Compound; Symmetry; measured; Method; Modulus of rigidity [GPa]; Young modulus [GPa]
NaAlSe₂; I-42d; -; r2SCAN; 11; 30
CaFe₂O(AsO₄)₂; Pnma; -; r2SCAN+U; 40; 102
Ta₂NiSe₇; C2/m; -; r2SCAN+rVV10; 24; 59
LaIr₂B₂; Fddd; -; r2SCAN; 60; 163
BaBrCl; P4/nmm; -; r2SCAN+rVV10; 14; 38
Fe₆Si₂B; P-62m; -; PBEsol; 98; 257
InAsSe; Pnma; -; r2SCAN+rVV10; 13; 33
NbGaGe; Cmcm; -; r2SCAN+rVV10; 99; 243
NiBe₂; Fddd; -; r2SCAN; 77; 202
Li₂TlBr₅; Cm; -; r2SCAN+rVV10; 4; 10
ε-AuSn₂; -; Young's modulus = 103 GPa (nanoindentation); r2SCAN; 25; 67
Y₄PbS₂; Cmcm; -; r2SCAN+rVV10; 27; 73
ZrCoGe₃; Pbcm; -; r2SCAN; 80; 200
RbCu₂Sb₂; C2/m; -; r2SCAN+rVV10; 20; 50
ZrAsS; Immm; -; r2SCAN+rVV10; 72; 178
Cu₂HgSiSe₂S₂; C2; -; r2SCAN+rVV10; 27; 73
LaPt2Zn4; P42/mnm; -; r2SCAN; 27; 74
MoGa31Sb8As24; Cm; -; r2SCAN+rVV10; 37; 93
Th₅Ge₄Se; Immm; -; r2SCAN+rVV10; 51; 131
Nb15SnC8; Cm; -; r2SCAN; 112; 287
Zr₆C₂N; P-3m1; -; r2SCAN; 53; 141
Ta₃Nb₅; P4/mmm; -; PBEsol; 45; 126
Nb₄₈Si₁₅P; P1; -; r2SCAN; 77; 204
La₃MgBi₅; P6₃/mcm; -; r2SCAN; 14; 39